Crystal & Symmetry & Functional & Result & lab value \\
\hline
chalcopyrite AlAgTe2 & - & r²SCANh & computed minimum vertical gap between the valence and conduction bands 2.25 eV; computed energy gap including spin-orbit interaction 2.07 eV; ρ 5.29 g/cm³; energy relative to competing phases -55 meV atom⁻¹ & band gap = 2.27 eV, band gap = 2.27 eV (chalcopyrite, direct) \\
sinhalite (AlMgBO4) & - & hybrid DFT (HSE06) & computed minimum vertical gap between the valence and conduction bands 8.38 eV & - \\
rhombohedral Na2PbB2O6 & R-3 & hybrid DFT (HSE06) & computed minimum vertical gap between the valence and conduction bands 3.86 eV & - \\
La2TiO5 & Pnma & hybrid DFT (HSE06) & computed minimum vertical gap between the valence and conduction bands 5.26 eV; computed energy gap including spin-orbit interaction 5.12 eV & - \\
CuAlP2Se6 & R3 & hybrid DFT (HSE06) & computed minimum vertical gap between the valence and conduction bands 1.93 eV & - \\
ZnIn2SnO6 & Ibca & hybrid DFT (HSE06) & computed minimum vertical gap between the valence and conduction bands 2.65 eV; computed energy gap including spin-orbit interaction 2.65 eV & - \\
orthorhombic GdO4N & Aem2 & hybrid DFT (HSE06) & computed minimum vertical gap between the valence and conduction bands 5.14 eV; ρ 4.50 g/cm³; energy relative to competing phases 4 meV atom⁻¹ & - \\
Ta7(P2O7)8 & P-1 & hybrid DFT (HSE06) & computed minimum vertical gap between the valence and conduction bands 0.16 eV & - \\
tetragonal ordered Cd0.25Zn0.75Se & I-42m & hybrid DFT (HSE06) & computed minimum vertical gap between the valence and conduction bands 2.10 eV & Cd0.25Zn0.75Se (alloy, F-43m): band gap = 2.46 eV (film, 15 K, photoluminescence) \\
orthorhombic In3AsS2 & Pmn21 & hybrid DFT (HSE06) & computed minimum vertical gap between the valence and conduction bands 1.46 eV & - \\
orthorhombic Li2Si2O5 & Ccc2 & hybrid DFT (HSE06) & computed minimum vertical gap between the valence and conduction bands 7.23 eV; ρ 2.44 g/cm³; energy relative to competing phases -3 meV atom⁻¹ & density = 2.454 g/cm³ (orthorhombic) \\
NaNbO2 & P63/mmc & r²SCANh & computed minimum vertical gap between the valence and conduction bands 2.41 eV; computed energy gap including spin-orbit interaction 2.28 eV; ρ 5.69 g/cm³; energy relative to competing phases -96 meV atom⁻¹ & - \\
Li2CaSiO4 & I-42m & r²SCANh & computed minimum vertical gap between the valence and conduction bands 7.67 eV; ρ 2.99 g/cm³; energy relative to competing phases -19 meV atom⁻¹ & - \\
monoclinic bismuth indium gallium sulfide BiIn2GaS6 & P21/m & hybrid DFT (HSE06) & computed minimum vertical gap between the valence and conduction bands 2.76 eV & - \\
monoclinic lithium tin fluoride LiSnF3 & P21/c & hybrid DFT (HSE06) & computed minimum vertical gap between the valence and conduction bands 3.97 eV & - \\
KNbO2(SeO4)·H2O & P21/c & hybrid DFT (HSE06) & computed minimum vertical gap between the valence and conduction bands 5.09 eV; ρ 3.28 g/cm³; energy relative to competing phases 57 meV atom⁻¹ & - \\
rhombohedral yttrium copper selenide YCu3Se3 & R-3 & hybrid DFT (HSE06) & computed minimum vertical gap between the valence and conduction bands 2.06 eV & YCu3Se3 (trigonal, P-3): band gap = 0.88 eV (thermal gap from conductivity) \\
monoclinic Zn2MoO7Te & P21 & hybrid DFT (HSE06) & computed minimum vertical gap between the valence and conduction bands 4.88 eV; ρ 4.82 g/cm³; energy relative to competing phases -11 meV atom⁻¹ & density = 4.978 g/cm³ (monoclinic, from X-ray cell) \\
orthorhombic potassium telluride K2Te3 & Pnma & hybrid DFT (HSE06) & computed minimum vertical gap between the valence and conduction bands 1.52 eV & - \\
monoclinic potassium indium telluride K2In2Te3 & C2/m & hybrid DFT (HSE06) & computed minimum vertical gap between the valence and conduction bands 1.63 eV & - \\
monoclinic Zn3PBr3 & Pm & HSEsol & computed minimum vertical gap between the valence and conduction bands 2.61 eV; computed energy gap including spin-orbit interaction 2.61 eV; ρ 4.29 g/cm³; energy relative to competing phases -10 meV atom⁻¹ & - \\
orthorhombic calcium indium bromide CaInBr3 & Cmcm & hybrid DFT (HSE06) & computed minimum vertical gap between the valence and conduction bands 4.12 eV & - \\
SNAS (NbAl3Sr3Si2O14) & - & r²SCAN0 & computed minimum vertical gap between the valence and conduction bands 6.96 eV; ρ 4.11 g/cm³; energy relative to competing phases -3 meV atom⁻¹ & - \\
monoclinic MnAs2Se4 & C2/m & hybrid DFT (HSE06) & computed minimum vertical gap between the valence and conduction bands 1.38 eV; computed energy gap including spin-orbit interaction 1.20 eV & - \\